Simulation summary

Task: estimate the r²SCAN result for orthorhombic HfGeSi (Cmcm).
Answer: CIELAB lightness L* 77, CIELAB a* 3, yellowness (b*) 0.00 and CIELAB chroma 3

Task: estimate the HSE06 result for Ba3GeO5 (I4/mcm).
Answer: computed band gap 4.55 eV

Q: What does r2SCAN+U shifted to the HSE06 gap give for orthorhombic Mg2Mn3O8 (Pmn21)?
A: The E_onset (direct absorption, α = 1/μm) is 3.60 eV, the computed optical absorption onset relative to E_g is 0.14 eV, the E_onset (direct absorption, α = 10/μm) is 3.87 eV, the α at 589 nm (direct transitions only) is 0.00 per μm and the η_max of an ideal 0.5 μm thick solar cell (direct transitions only) is 0.9 %.

Q: What does r2SCAN+U give for CaLaMnTiO6 (Pc)?
A: The electron effective mass is 0.74 m_e.

Q: What does r²SCAN give for monoclinic LiCuPuS3 (P21/m)?
A: The average volume per atom is 18.9 Å3/atom.

Task: estimate the r²SCAN result for tetragonal Ca2MnNi3Ge4 (P-4m2).
Answer: incompressibility 96 GPa

Q: What does r²SCAN give for rhombohedral Tl2PbZnF6 (R-3)?
A: The electron DOS mass m_de is 3.1 m_e, the effective DOS N_c (T = 300 K) is 1.4e+20 cm⁻³, the energy distance from the lowest conduction band to the next is 0.74 eV, the effective mass (holes) is 1.2 m_e, the m_dh* is 3.0 m_e and the valence-band effective DOS at 300 K is 1.3e+20 cm⁻³.

Q: What does r²SCAN give for Ba2Zn4Sn3Bi (P-4m2)?
A: The computed band gap is 0.00 eV.

Task: estimate the r2SCAN+rVV10 result for Na4Sr3As4 (Immm).
Answer: energy above the hull (EAH) 61 meV/atom, atomization energy per atom 2.97 eV per atom and crystal density 3.88 g/cc

Task: estimate the r2SCAN+rVV10 result for monoclinic Cs2Hg2PtBr8 (C2/m).
Answer: computed minimum vertical gap between the valence and conduction bands 1.96 eV and computed fundamental gap including spin–orbit effects 1.67 eV

Q: What does r²SCAN give for hexagonal Ca2Ir12Si7 (P-6)?
A: The incompressibility is 237 GPa.

Task: estimate the r2SCAN+U shifted to the HSE06 gap result for monoclinic NiFe2(PO4)2 (P21).
Answer: real part of the refractive index at 589 nm with the electric field 37° off the a axis 1.75, index of refraction at 589 nm for light polarized 36° from the c-axis 1.79 and n_b(589 nm) 1.79

Experimentally, Pt3In2 (P63/mmc) has a band gap of 0 eV (a metal, no gap).
Task: estimate the r²SCAN result for hexagonal Pt3In2 (P63/mmc).
Answer: computed fundamental gap including spin–orbit effects 0.00 eV

Q: What does r²SCAN give for orthorhombic Zr3InC (Cmcm)?
A: The NN Zr–C separation is 2.30 Å and the NN Zr–In separation is 3.03 Å.

Task: estimate the r2SCAN+rVV10 result for monoclinic Ba3Mg2P4 (C2/m).
Answer: incompressibility 49 GPa

Q: What does r²SCAN give for Y2Sc3 (I4/mmm)?
A: The 400–700 nm absorption cross section per volume of a sphere in water in the small-particle limit is 25 μm²/μm³ and the 700–1350 nm absorption cross section per volume of a sphere in water in the small-particle limit is 6.2 μm²/μm³.